Crystal & Symmetry & System & lab value & Functional & Cell volume per atom [Å³ per atom] \\
\hline
NiCuTe & F-43m & at 10 GPa & - & SevenNet-l3i5 (machine-learned potential) & 15.5 \\
Zr4RuCu & P4/mmm & - & - & revTPSS & 18.9 \\
tetragonal Ti$_{3}$Au$_{2}$Ga intermetallic & #123 & - & - & optB88-vdW & 16.5 \\
monoclinic OsRbCsO$_{2}$F$_{4}$ & #8 & (001) biaxial strain, ε = -1.5% & - & SevenNet-l3i5 (machine-learned potential) & 18.7 \\
rhombohedral CoPtH$_{6}$ (cobalt platinum hydride) & #148 & - & - & DFT-HSE06 & 7.2 \\
orthorhombic YNiB$_{2}$ (yttrium nickel boride) & #38 & +1.5% uniaxial strain parallel to [100] & - & CHGNet 0.3.0 (machine-learned potential) & 13.8 \\
trigonal Ga$_{6}$P$_{2}$AsSb$_{3}$ & #156 & +1.2% uniaxial strain parallel to [0001] & - & GAM & 26.9 \\
cubic perovskite cesium cadmium chloride & - & (001) biaxial strain, ε = +3% & unstrained CsCdCl3 (Pm-3m): volume 28.12 Å³/atom (diffraction) & BLYP & 33.3 \\